| Formula | Symmetry | System | Theory | Result | expt. |
|---|---|---|---|---|---|
| BaHfS3 | I4/mcm | - | HSE06 | computed band gap E_g 2.08 eV | - |
| SnGeF4 | P21 | - | optB86b-vdW | ΔH_f -2.28 eV atom⁻¹ | - |
| NaHfReH6 | F-43m | - | r2SCAN+rVV10 | ΔH_f -0.35 eV atom⁻¹ | - |
| Ba2OsN4 | C2/m | temperature: 300 | Boltzmann equation in PET-OMAD, on a structure that the potential relaxed and DFT didn't | wave-like tunneling fraction of κ_L at room temperature from the Boltzmann transport equation with a machine learning potential 11 %; τ_4ph⁻¹/τ_tot⁻¹ for heat-carrying phonons at room temperature (machine-learned potential, Boltzmann equation) 14 %; cutoff MFP giving half of the total lattice thermal conductivity at room temperature by the BTE with a machine-learned force field 10.4 nm | - |
| ReSeS | F-43m | - | r2SCAN+rVV10 | effective hole mass m_h* along the direction of largest mass 0.61 m0; energy separation between the highest and second-highest valence bands at the VBM k-point 0.00 eV; smallest vertical gap to the next band up among states near the conduction band edge 0.43 eV; minimum splitting between the top two valence bands near the VBM 0.00 eV | - |
| GaNbO3 | R-3 | - | r2SCAN | computed band gap E_g 1.44 eV | - |
| Na5Li2P5O16 | C2/c | - | r2SCAN+rVV10 | ΔH_f -2.43 eV atom⁻¹ | - |
| ReO3 | P6/mmm | - | r2SCAN | volume per atom 14.4 Å^3/atom | ReO3 (Pm-3m): volume = 13.02 Å³/atom (diffraction) |
| Tl2PbSe3 | I4/mmm | - | r2SCAN | volume per atom 28.2 Å^3/atom | - |
| PbSc2S4 | Pnma | temperature: 300 | Boltzmann equation in r2SCAN+rVV10 | isotropic average of the lattice thermal conductivity tensor at room temperature (Boltzmann transport, r2SCAN meta-GGA) 1.13 W/m-K; minimum principal component of κ_ph(300 K) from the BTE at the r²SCAN level 0.67 W/m-K; ratio of largest to smallest principal lattice thermal conductivity at room temperature from the phonon Boltzmann equation at the r²SCAN level 2.93; mode-averaged phonon linewidth normalized by frequency at room temperature in r2SCAN with van der Waals corrections 5.3 %; wave-like tunneling fraction of the lattice thermal conductivity at room temperature from r2SCAN with van der Waals corrections 33 % | - |
| Rb2LuSi4O10F | P21/m | - | r2SCAN | ρ 3.85 g/cm³; energy relative to the most stable decomposition products -44 meV per atom; cohesive energy per atom 6.12 eV atom⁻¹ | - |
| HgSb4Se7 | C2/m | - | r2SCAN+rVV10 | magnetization M 0.00 μB/atom | - |
| Ca3Zn2As2H4 | R-3m | - | r2SCAN with independent particles and r2SCAN's gap, at long wavelengths | static birefringence Δn (IPA) 0.046; long-wavelength refractive index (IPA) 2.71 | - |
| Sn5Sb4Te3 | P3m1 | no spin | r2SCAN+rVV10 | volume per atom 30.0 Å^3/atom | - |
| K2PtCl6-type Rb2TeCl6 | - | - | r2SCAN+rVV10 | frequency of the lowest-lying optic mode at the zone centre 18 cm-1; maximum zone-center phonon frequency with LO-TO splitting 302 cm-1 | - |
| ZnGeO3 | R-3c | - | HSE06 | computed min. direct gap 3.83 eV; ρ 6.55 g/cm³; energy relative to the most stable decomposition products 124 meV per atom | - |
| Sr2ZnN2 | I4/mmm | - | HSE06 | assured electron density-of-states effective mass (HSE06) 0.40 m0; HSE06 hole complexity factor 2.7; m*_DOS,h (HSE06) 2.10 m0; hole mass m_h along the lowest-mass direction with the HSE06 hybrid functional 0.72 m0; minimum vertical separation between the two highest valence bands near the VBM (HSE06) 0.04 eV; assured N_v*K* for holes (HSE06) 2.7 | - |
| BaAu2In2 | Pnma | - | r2SCAN | volume per atom 26.3 Å^3/atom | volume = 25.51 Å³/atom (293 K, diffraction) |
| Mg2AlB6 | P6/mmm | - | r2SCAN, from the optical spectrum | free-carrier plasma frequency ω_p 6.46 eV | - |
| PbTeO3 | R3c | - | r2SCAN | volume per atom 17.9 Å^3/atom | PbTeO3 (C2/c): volume = 17.79 Å³/atom (diffraction) |
| Na4BaO3 | R-3m | - | r2SCAN+rVV10 | magnetization M 0.00 μB/atom | - |
| KNaTe | Pnma | - | HSE06+D3 | magnetization M 0.00 μB/atom | - |
| Sr3Hg8Tl3Te2 | R-3m | - | r2SCAN+rVV10 | spin polarization of the current (negative for minority spin) 0.0 %; root mean square Fermi velocity 6.97 10⁵ m/s; resistivity × mean free path (ρλ) 26.9 10⁻¹⁶ Ω m²; best-axis ρλ product 18.1 10⁻¹⁶ Ω m²; highest Drude plasma frequency along any direction 4.48 eV; range of the plasma energy ħω_p over all directions (highest minus lowest) 3.83 eV | - |
| Nb5Te4 | I4/m | - | r2SCAN | flat-surface solar absorptance 47 %; localized surface plasmon resonance quality factor −ε_1/ε_2 at 633 nm 0.00; R(633 nm) 49 %; T_vis (daylight, 10 nm thick film) 27 %; absolute reflectance anisotropy between polarizations at 633 nm 7 points; principal plasma energy ratio ħω_p,mid/ħω_p,max 0.79 | - |
| orthorhombic CaCl2 | Pnnm | - | r2SCAN+rVV10 | magnetization M 0.00 μB/atom | - |
| ThSi2-type BaGe2 | I41/amd | - | r2SCAN | volume per atom 28.2 Å^3/atom | volume = 27.76 Å³/atom (diffraction) |
| MoO2Br2 | Fmm2 | - | optB86b-vdW | magnetization M 0.00 μB/atom | - |
| Li2HgCd | F-43m | - | PBEsol | volume per atom 17.9 Å^3/atom | - |
| In2Te2BrCl | Pm | - | r2SCAN+rVV10 | frequency of the lowest-lying optic mode at the zone centre 20 cm-1; maximum zone-center phonon frequency with LO-TO splitting 341 cm-1 | - |
| D022-TiGa3 | I4/mmm | - | r2SCAN | magnetization M 0.00 μB/atom | - |
| Na2BaPb | F-43m | - | BEEF-vdW | magnetization M 0.00 μB/atom | - |
| Pb2GeF8 | C2/m | - | DD-r2SCANH with spin-orbit coupling | bandgap difference (lowest direct − fundamental, DD-r2SCANH) 0.15 eV | - |